First-principles data

optB88-vdW gives Sr4GeSeI2 in P2/m, monoclinic a median energy of optical excitations of 2.618 eV. DFT (PBEsol) gives NbLaS4 in I41/a, tetragonal (lattice parameters set to LaVS4 values) an elastic stiffness constant C11 of 104.2 GPa, an elastic stiffness constant C12 of 69.96 GPa, an elastic stiffness constant C13 of 58.33 GPa, an elastic stiffness constant C33 of 84.95 GPa and an elastic stiffness constant C44 of 4.21 GPa. EAM (force field) predicts that Ni2PtCo3 in P3m1, trigonal has an elastic stiffness constant C44 of 57.22 GPa, a ν_H of 0.344, a polycrystalline longitudinal sound velocity of 4.733 km s⁻¹, a transverse wave speed c_T in a polycrystalline solid of 2.309 km s⁻¹ and a Debye temperature Θ_D from the average sound velocity of 339.9 K. r2SCAN meta-GGA predicts that Cd5BeS4Te2 in P3m1, trigonal has a heat of formation of -0.69 eV/atom. DFT (PBEsol) gives SnGaNb6 in Pm-3, cubic a heat of formation of -0.21 eV/atom. rMGGAC predicts that PbGaYSi in P4/mmm, tetragonal has an electronic DOS in a window of about ±0.2 eV centered on the Fermi energy of 0.420 states/eV per atom. AM05 gives CoPbS2 in P4/nmm, tetragonal (moments aligned ferromagnetically) a computed E_g of 0.00 eV. HISS predicts that C6H10Cl4N4Pd in P-1, triclinic (lattice parameters set to C6H10Cl4N4Ni values) has a computed E_g of 4.39 eV. DFT (PBEsol) gives Ru2MoTi in P4/mmm, tetragonal (ε_biax = +1.6% in the (100) plane, all other strains zero) (remark: doubtful: the average over energy may be far from the value at the Fermi level itself, and can even change the other way) an electronic DOS in a window of about ±0.2 eV centered on the Fermi energy of 0.779 states/eV per atom. rVV10 gives C4H5N3O5 in P-1, triclinic (remark: without LO-TO splitting) an ω_max(Γ) of 3442 cm⁻¹. DFT-LDA gives chalcopyrite zinc silicon phosphide ((001) in-plane biaxial strain of -1.6%) a directionally averaged hole effective mass (harmonic mean) of 0.273 m_e. In the lab, unstrained ZnSiP2 (I-42d) shows a hole mass of 0.4 m_e (300 K, Hall effect). HSE06 hybrid DFT gives Fe5Ni4Si3 in Imm2 (Imm2 order with 50% unlike pairs) a computed E_g of 0.00 eV. DFT (PBEsol) gives PdIr3Ce2Si4 in P-4m2, tetragonal a unit-cell parameter a of 4.137 Å, a c lattice constant of 9.839 Å, a calculated density of 10.61 g/cm³, an average nearest-neighbor distance ⟨d_NN⟩ of 2.548 Å, a minimum first-shell distance around Si of 2.372 Å and a distance from silicon to the furthest atom in its first coordination sphere of 2.448 Å. MACE-MPA-0 (machine-learned potential) gives SrRuO3 in P63mc (at 10 GPa) (remark: doubtful) a cell volume per atom of 12.5 Å³ per atom. Measurements on SrRuO3 (Pnma) at ambient pressure find a volume of 12.08 Å³/atom (diffraction). HSE06+D3 predicts that N in P42/mnm (at 4 GPa) has a computed minimum direct band gap of 8.695 eV and a directionally averaged hole effective mass (harmonic mean) of 3.098 m_e. Measurements on N2 (Pa-3) find an optical gap of 8.5 eV (film, 6 K, VUV absorption). WC predicts that Ca3PSb in Pmmn, orthorhombic has a computed E_g of 0.75 eV.